DFT results

crystal & symmetry & system & theory & remark & B$_0$ [GPa] & observed \\
\hline
triclinic Al$_4$PAsSb$_2$ & No. 1 & - & PET-OMat-S (machine-learned potential) & - & 60 & - \\
cubic Pb$_2$NbZrO$_6$ & No. 225 & - & MACE-MPA-0 (machine-learned potential) & - & 158 & - \\
SrSnO3 & Pm-3m & on the lattice of BaSnO3 & LDA & - & 134 & - \\
rhombohedral GaSc$_2$In$_2$N$_5$ & No. 160 & - & PET-OMAD-S+D3(BJ) (machine-learned potential) & - & 203 & - \\
rock salt LaN & - & - & PBEsol & - & 130 & bulk modulus = 135 GPa (rocksalt (B1), powder, 300 K, high-pressure XRD) \\
monoclinic Y$_6$ScGaN$_8$ & No. 10 & - & PET-MAD-S 1.6 (machine-learned potential) & - & 158 & - \\
bcc W & - & - & r2SCAN+rVV10 & - & 325 & bulk modulus = 307 GPa \\
monoclinic Ga$_5$AlN$_5$P & No. 8 & - & SevenNet-l3i5 (machine-learned potential) & - & 135 & - \\
hexagonal TaSiC$_2$ & No. 186 & - & SevenNet-0 (machine-learned potential) & doubtful: it relaxed to a cell whose proportions differ from the given one's by over 8% & 187 & - \\
monoclinic NbTiO$_4$ & No. 7 & - & MACE-MPA-0 (machine-learned potential) & - & 165 & - \\
modified-fluorite RuO$_2$ & - & - & r2SCAN & - & 312 & bulk modulus = 399 GPa (cubic Pa-3) \\
trigonal MgSnN$_2$ & No. 156 & - & PBE & - & 114 & - \\